1. Rh₂NiInB [P4/mmm]: r²SCAN (remark: doubtful: the average over energy may be far from the value at the Fermi level itself, and can even change the other way) D(E) averaged from about 0.2 eV below to about 0.2 eV above EF 0.185 states/eV per atom
2. ordered AlP₀.₆As₀.₄ [Imm2]: GW (G0W0@r²SCAN) theoretical E_gap 2.12 eV
3. Ca₃SeSi₃ [Cmmm]: HISS cell volume per atom 32.1 A^3/atom
4. YLaAl2O6 [R-3]: r²SCAN hole eff. mass (directional harmonic avg.) 1.560 m₀
5. RaMg₂S₂O [Immm]: r²SCAN electron band mass 0.45 m₀
6. Br2ICl [C2/m], +3% biaxial strain in the (001) plane: rVV10 (remark: doubtful: it relaxed to a cell whose proportions differ from the given one's by over 8%; without LO-TO splitting) maximum zone-center phonon frequency (no LO-TO splitting) 238 cm-1
7. Ti₂N₂O [Cmc2₁]: r²SCAN E_f -2.04 eV/atom
8. CaPdRhP₂ [I-4m2]: r²SCAN+SOC D(E) averaged from about 0.2 eV below to about 0.2 eV above EF 0.476 states/eV per atom
9. ZnCdGeSiAs₄ [I-4]: r²SCAN theoretical density 5.149 g/cm^3, nearest-neighbor distance averaged over all atoms 2.436 angstrom, a-axis length 5.637 angstrom, lattice parameter c 11.74 angstrom, mean separation ⟨d⟩ between zinc and its 4 closest neighbors 2.436 angstrom, mean separation ⟨d⟩ between cadmium and its 4 closest neighbors 2.588 angstrom
10. HfGa5 [Cmmm], on the lattice of HfAl5: PBEsol lowest ω_opt(Γ) (< 0 if imaginary) 56.48 cm-1
11. Ca₄CuZn [P4/mmm]: optB88-vdW theoretical E_gap 0.00 eV
12. MgNaAgSnS₄ [I-4]: PBEsol (remark: doubtful: the cell and its end members may not have kept one structure) mixing energy relative to MgAg₂SnS₄ and MgNa₂SnS₄ in the I-4 structure 19.72 meV per atom
13. Ca₃Nb₂O₈ [R-3m]: r²SCAN+rVV10 (remark: doubtful) hole eff. mass (directional harmonic avg.) 1.875 m₀
14. full-Heusler Co₂FeSi, +1.5% (001) biaxial strain: r²SCAN theoretical density 7.513 g/cm^3, nearest-neighbor distance averaged over all atoms 2.438 angstrom, shortest Si nearest-neighbour distance 2.438 angstrom, maximum first-shell Si–neighbour separation r_max 2.438 angstrom, (001) out-of-plane strain -1.386 %
15. YNiGe₂ [Amm2]: r²SCAN E_f -0.42 eV/atom
16. CsRbTl₂Hg₂S₄ [P2], -0.5% (001) biaxial strain: HSE06 theoretical E_gap 2.23 eV
17. Pt₂P₃N [P2₁]: PBE0 theoretical E_gap 1.39 eV
18. HfSn₃O₈ [P2/m]: HSE06 theoretical minimum direct band gap 3.439 eV
19. WRu₂Ni [P4/mmm]: r²SCAN a-axis length 3.819 angstrom, lattice parameter c 3.647 angstrom, theoretical density 13.88 g/cm^3, nearest-neighbor distance averaged over all atoms 2.640 angstrom
20. TaMo [Cmme]: MS-PBEl cell volume per atom 16.6 A^3/atom
21. D03 Cu₃Al, uniaxial strain ∥ [111]: -1.5%: MS-PBEl cell volume per atom 12.0 A^3/atom
22. TiHfZr2 [Cmmm]: r²SCAN D(E) averaged from about 0.2 eV below to about 0.2 eV above EF 1.497 states/eV per atom, mean magnitude of the group velocity on the Fermi surface 3.951 10⁵ m/s, orientationally averaged unscreened plasma frequency 5.747 eV, ⟨ρλ⟩ (orientational average) 6.576 10⁻¹⁶ Ω m²
23. Sc₄GaAl₃N₈ [R3m], in the Sc₄InAl₃N₈ lattice: HSE06 theoretical minimum direct band gap 2.212 eV
24. Sr₄CaCdO₆ [C2/m]: r²SCAN (remark: doubtful) hole eff. mass (directional harmonic avg.) 1.911 m₀
25. NiCuAs₂ [P-3m1]: PET-OMat-S (machine-learned potential) elastic stiffness c44 31.11 GPa, Poisson's ratio (Voigt–Reuss–Hill average) 0.355, longitudinal wave velocity of the polycrystalline aggregate 4.628 km s⁻¹, aggregate shear-wave velocity VS 2.191 km s⁻¹, θD from elastic constants 295.1 K
26. Fe3Cu3Sb2As [P-6]: HSE06 (remark: not the ground state) cell volume per atom 16.8 A^3/atom
27. CaScS₂ [P6₃/mmc]: MS2 D(E) averaged from about 0.2 eV below to about 0.2 eV above EF 0.416 states/eV per atom
28. WNb [Fd-3m]: PBEsol electrical resistivity at 300 K 4.6 μΩ-cm
29. In4SnO8 [C2/m]: r²SCAN cell volume per atom 14.4 A^3/atom
30. Ta2NbN3 [Amm2]: PBEsol E_f -1.33 eV/atom
31. ZrTi₂Se₆ [P-3m1], uniaxial strain ∥ [1-100]: -1.2%: HSE06+D3(BJ) theoretical E_gap 0.00 eV
32. 3R-CuAlO₂, uniaxial strain ∥ [0001]: -1%: PBEsol cell volume per atom 9.9 A^3/atom [observed: unstrained CuAlO2 (R-3m): volume 10.04 Å³/atom (diffraction)]